compound & space group & case & theory & remark & result & expt. \\
\hline
Ni2 Pd1 Pt1 Si4 & Pm & - & DFT (LDA) & - & volume 13 Å³/atom & - \\
Ba1 O6 Sr1 Ti1 Zr1 & Pmmm & - & DFT (r2SCAN) & - & formation energy -3.5 eV/atom & - \\
Ba2 O6 Ti1 Zr1 & Fm-3m & - & DFT (PBE) & - & calculated band gap 2.3 eV & Ba2 O6 Ti1 Zr1 (alloy, Pm-3m): band gap = 3.3 eV (diffuse reflectance) \\
Ga2AlN3 & P3m1 & -3% uniaxial strain along [11-20], other dimensions held & DFT (PBEsol) & - & mean distance to the nearest neighbour 1.901 Å; shortest distance from Al to its first shell of neighbours 1.884 Å; longest distance from Al to its first shell of neighbours 1.899 Å & - \\
PbCdS2 & I4/mcm & - & PBE0 & - & calculated band gap 0.9 eV & - \\
MnAs (manganese arsenide) & Fm-3m & - & DFT (r2SCAN) & doubtful: the reference from which the result counts may be unsound & energy relative to the Pnma structure 48.55 meV/atom & - \\
K2 Nb1 O6 Ta1 & P4/mmm & - & r²SCAN+SOC & - & lowest optical phonon at the zone centre (negative if imaginary) -192.2 cm⁻¹ & - \\
NbS2 (niobium disulfide) & - & two-dimensional crystal, +3% uniaxial strain in its plane, at right angles to a shortest lattice vector & DFT (LDA) & - & density of states within about 0.2 eV of the Fermi level 0.890 states/eV per atom & - \\
SnSi3 & R-3m & - & DFT (PBEsol) & - & bulk modulus 75 GPa & - \\
ZrO2 (zirconia) & P42/nmc & - & DFT (r2SCAN) & - & calculated band gap 4.6 eV & band gap = 5.8 eV (tetragonal) \\
CuPt-ordered In2AsSb & R3m & +0.5% biaxial strain in the (10-10) plane & CHGNet 0.3.0 (machine-learned potential) & - & volume 33 Å³/atom & - \\
ordered In0.5Ga0.5S & P3m1 & on the lattice of InGaSe2 & PBE+D3(BJ) & - & calculated band gap 0.6 eV & - \\
YTe & P-6m2 & - & DFT (PBE) & - & lattice constant a 4.102 Å; lattice constant c 4.040 Å; density 6.108 g/cm³; mean distance to the nearest neighbour 3.113 Å; shortest distance from Y to its first shell of neighbours 3.113 Å; longest distance from Y to its first shell of neighbours 3.113 Å & - \\
ordered Cd0.5Zn0.5Te & R3m & -2% biaxial strain in the (0001) plane & PET-OMat-S (machine-learned potential) & - & volume 32 Å³/atom & - \\
Li2CdSiO4 & C2221 & +1% uniaxial strain along [001] & MACE-MPA-0 (machine-learned potential) & - & energy relative to the unstrained cell 0.349 meV/atom; uniaxial stress, positive in tension 0.910 GPa & - \\
As2 Ga3 Sb1 & I-4m2 & - & PBEsol0 & - & calculated band gap 1.4 eV & - \\